First-principles data

Q: What does DFT (r2SCAN) give for monoclinic NaNiO2 (+0.75% (001) biaxial strain)?
A: The atomic volume is 9.8 A^3/atom.
Experiment gives unstrained NaNiO2 (C2/m) a volume of 9.98 Å³/atom (diffraction).

Q: What does DFT (r2SCAN) give for Mg4Ge3Se5Te2 in R3m, #160 (-2% (0001) biaxial strain)?
A: The atomic volume is 22.2 A^3/atom.

Task: estimate the DFT (PBEsol) result for LaWN3 (lanthanum tungsten nitride) in C2/m, #12.
Answer: atomic volume 15.7 A^3/atom

Q: What does DFT (PBEsol) give for BaScAlO4 (barium scandium aluminum oxide) in Imma, #74?
A: The atomic volume is 13.5 A^3/atom.